crystal	space group	system	experiment	theory	cell volume per atom [Å3/atom]
intermetallic MoRu	R-3m, no. 166	-	-	PET-OMat-S (machine-learned potential)	15
B20 nickel monosilicide	-	-	NiSi (Pnma): volume 12.09 Å³/atom (diffraction)	PBEsol	11
NaLi7O4 (sodium lithium oxide)	Cm, no. 8	-	-	rev-vdW-DF2	9
Sn (elemental tin)	I4/mmm, no. 139	-	Sn (I41/amd): volume 27.05 Å³/atom (diffraction)	PW91	39
MgCd3Zn2S6 (magnesium cadmium zinc sulfide)	P3m1, no. 156	-	-	PET-OMat-S+D3(BJ) (machine-learned potential)	23
TiTaRu2	Fm-3m	at 12 GPa	-	LDA	14
CdMg5Sb4 (cadmium magnesium antimonide)	P-42m, no. 111	-	-	PBEsol	29
SiO2	P6422	+0.5% uniaxial strain along [11-20]	unstrained SiO2 (P6222): volume 13.23 Å³/atom (diffraction)	non-SCC DFTB (tight binding)	13